Simulation summary

In4HgSeTe2 (space group P2/m) by GGA-PBEsol → cell volume per atom 27 Å³ per atom
VRuCuZn (space group F-43m) by r²SCAN → cell volume per atom 13 Å³ per atom
K2CrO2 (space group P-3m1) by HSE → cell volume per atom 19 Å³ per atom
wurtzite gallium nitride (space group P63mc) by Stillinger-Weber (force field) → cell volume per atom 11 Å³ per atom [observed: volume = 11.52 Å³/atom (diffraction)]
Mg6PtIn2 (space group P-62m) by SCAN → cell volume per atom 21 Å³ per atom
MgHfN2 (space group P3m1) by r2SCAN+rVV10 → cell volume per atom 12 Å³ per atom
Mg2Sc2Cu (space group I4/mmm), -1.5% [100] uniaxial strain by r2SCAN+rVV10 → cell volume per atom 20 Å³ per atom
TaRu4Al3 (space group P4/mmm) by GGA-PBEsol → cell volume per atom 14 Å³ per atom
BaHBrCl (space group Pm), under 1 GPa by optB88-vdW → cell volume per atom 27 Å³ per atom
boron nitride (BN) (space group R3m) by MACE-MPA-0 (machine-learned potential) → cell volume per atom 6 Å³ per atom [observed: BN (F-43m): volume = 5.91 Å³/atom (diffraction)]
KLiCdTe2 (space group I-4m2) by N12-SX → cell volume per atom 31 Å³ per atom
ScIn2Al (space group I-4m2) by LAK → cell volume per atom 22 Å³ per atom
Na3TaSSe3 (space group R3m) by HSE → cell volume per atom 45 Å³ per atom
TaCo2Al (space group Fm-3m), ε_biax = -0.75% in the (001) plane by r²SCAN → cell volume per atom 13 Å³ per atom
SnGe2 (space group P-3m1) by GFN1-xTB (tight binding) → cell volume per atom 27 Å³ per atom
Pt5Ge (space group C2/m) by BEEF-vdW → cell volume per atom 16 Å³ per atom
ordered Ag2ZnIn0.5Ga0.5 (space group Cmmm) by GGA-PBEsol → cell volume per atom 17 Å³ per atom
BeAg2SnSe4 (space group I-42m) by MS0 → cell volume per atom 24 Å³ per atom
Nb2TiSnS8 (space group P-1) by vdW-DF2 → cell volume per atom 23 Å³ per atom
ZrReSn2S8 (space group C2/m) by r2SCAN+D3(BJ) → cell volume per atom 23 Å³ per atom
Ga4NAs3 (space group Amm2) by PET-OMAD-S (machine-learned potential) → cell volume per atom 20 Å³ per atom
ordered AlAs0.5P0.5 (space group C222) by GGA-PBEsol → cell volume per atom 22 Å³ per atom
WCuPtNi (space group I-4m2) by DFT-LDA → cell volume per atom 13 Å³ per atom
InGaAl2N4 (space group P-42m), at 10 GPa by r²SCAN → cell volume per atom 11 Å³ per atom
Nb2AlC (space group R-3m), ε_biax = +1.5% in the (0001) plane by r²SCAN → cell volume per atom 15 Å³ per atom
C2Si3 (space group Imm2) by r²SCAN → cell volume per atom 12 Å³ per atom
La2PtCuP2 (space group P-6m2) by SevenNet-l3i5 (machine-learned potential) → cell volume per atom 21 Å³ per atom
ScAgSe2 (space group R3m) by MACE-MPA-0 (machine-learned potential) → cell volume per atom 25 Å³ per atom
Ti2CoP (space group Amm2) by vdW-DF-cx → cell volume per atom 13 Å³ per atom
NaTlSe2 (space group R-3m) by GGA-PBEsol → cell volume per atom 25 Å³ per atom
LuNi2Si2 (space group I4/mmm), +2% [100] uniaxial strain by SOGGA → cell volume per atom 14 Å³ per atom
scandium tantalate (ScTaO4) (space group C2/c), ε_biax = -1.2% in the (001) plane by PET-OMat-S+D3(BJ) (machine-learned potential) → cell volume per atom 11 Å³ per atom